Q: What does QSGW give for GaSF (space group P3m1) (at 2 GPa)?
A: The theoretical electronic band gap is 6.21 eV.

Task: estimate the LC-ωPBE result for MgWO4 (space group I41/a).
Answer: theoretical electronic band gap 9.90 eV
As measured, MgWO4 (wolframite, monoclinic, P2/c) has a band gap of 4.06 eV.

Q: What does optB88-vdW give for Al6 Co5 (space group Immm)?
A: The theoretical electronic band gap is 0.00 eV.

Q: What does GGA-PBEsol give for Hg1 Mg1 Se3 Te1 Zn2 (space group P1)?
A: The theoretical electronic band gap is 0.76 eV.

Task: estimate the HSE06 hybrid DFT result for Ge2 O5 Zn1 (space group C2/c).
Answer: theoretical electronic band gap 3.87 eV

Q: What does r2SCAN0 give for Cu2 Ge1 O3 (space group Cc)?
A: The theoretical electronic band gap is 2.43 eV.

Q: What does HSEsol+SOC give for Al3 Cu1 Ni1 Pd1 Zr3 (space group P-6) (-0.75% (11-20) biaxial strain)?
A: The theoretical electronic band gap is 0.00 eV.

Q: What does r2SCAN meta-GGA give for Ni3 Ti2 (space group Cmcm) (+1% [100] uniaxial strain)?
A: The theoretical electronic band gap is 0.00 eV.

Q: What does r2SCAN+D3(BJ) give for C₆H₁₁NO₅ (space group P1) (pressure: 4 GPa)?
A: The theoretical electronic band gap is 5.16 eV.

Q: What does HSE06 hybrid DFT give for TlCdCrBr6 (space group P312) (on the lattice of TlCdCrCl6)?
A: The theoretical electronic band gap is 1.92 eV.

Q: What does HSE06 hybrid DFT give for Ga2AlN2Sb (space group Imm2) (on the lattice of Ga2AlN2As)?
A: The theoretical electronic band gap is 0.00 eV.

Q: What does HSE06+D3(BJ) give for C4H9NO4Se (space group Pc) (+1.6% biaxial strain in the (001) plane)?
A: The theoretical electronic band gap is 5.11 eV.

Task: estimate the rSCAN result for Ba1 O2 Sr1 (space group P-6m2).
Answer: theoretical electronic band gap 3.16 eV

Task: estimate the r2SCANh result for Ca1 N2 Zr1 (space group I-42d).
Answer: theoretical electronic band gap 3.58 eV

Task: estimate the HSE06+D3(BJ) result for TaSe5 (space group Cmcm).
Answer: theoretical electronic band gap 0.00 eV

Q: What does r2SCAN+D3(BJ) give for H16 Na2 O12 S1 (space group P-1) (+0.75% (001) biaxial strain)?
A: The theoretical electronic band gap is 5.92 eV.

Task: estimate the HISS result for Ta1 V6 (space group I4/mmm) (at the lattice parameters of TaNb₆).
Answer: theoretical electronic band gap 0.00 eV

Task: estimate the TASK result for S1 Se1 Zr1 (space group P6₃mc).
Answer: theoretical electronic band gap 1.47 eV
When S1 Se1 Zr1 (alloy, P-3m1) is measured, the band gap is 1.32 eV (optical absorption).

Q: What does DFT-LDA give for Ca2TaO4 (space group I4/mmm) (on the lattice of Sr2TaO4)?
A: The theoretical electronic band gap is 0.00 eV.

Q: What does r2SCAN meta-GGA give for Cu2 La1 O4 Sc1 (space group P-3m1)?
A: The theoretical electronic band gap is 2.53 eV.

Task: estimate the HSE06 hybrid DFT result for Ag1 Cu1 Se4 Y2 (space group Pm).
Answer: theoretical electronic band gap 2.19 eV

Task: estimate the PBEsol0 result for S4 Si1 Zr1 (space group I4₁/amd) (pressure: 4 GPa).
Answer: theoretical electronic band gap 3.19 eV

Task: estimate the r2SCAN+D3(BJ) result for C20H13Br2As (space group P-1).
Answer: theoretical electronic band gap 3.17 eV

Q: What does r2SCAN meta-GGA give for Ca3 N1 Sb2 Sc1 (space group Immm)?
A: The theoretical electronic band gap is 0.17 eV.

Q: What does r2SCAN meta-GGA give for Co1 Ga5 Ni1 Ru3 (space group P4mm) (pressure: 8 GPa)?
A: The theoretical electronic band gap is 0.00 eV.

Q: What does HISS+SOC give for C1 I1 N1 (space group R3m)?
A: The theoretical electronic band gap is 6.01 eV.

Q: What does HSE06+D3(BJ) give for C₁₄H₁₄N₄O₆ (space group P-1) (pressure: 1.5 GPa)?
A: The theoretical electronic band gap is 3.47 eV.

Q: What does r2SCANh give for Cl6 Pt1 Ra1 (space group R-3m)?
A: The theoretical electronic band gap is 2.62 eV.

Task: estimate the r2SCAN50 result for chalcopyrite-type zinc silicon phosphide (+0.8% (001) biaxial strain).
Answer: theoretical electronic band gap 4.00 eV
When unstrained ZnSiP2 (chalcopyrite, I-42d) is measured, the band gap is 2.17 eV.

Task: estimate the GGA-PBEsol result for CoPtNi2Si4 (space group I4mm) (+2.4% biaxial strain in the (001) plane, other dimensions held).
Answer: theoretical electronic band gap 0.00 eV

Task: estimate the HSE06 hybrid DFT result for C4 Cr1 Hf1 Zr2 (space group P-1) (atomic ordering with P-1 symmetry).
Answer: theoretical electronic band gap 0.00 eV

Task: estimate the HISS result for C₆H₄S₄ (space group P2₁/c) (pressure: 1.5 GPa).
Answer: theoretical electronic band gap 2.41 eV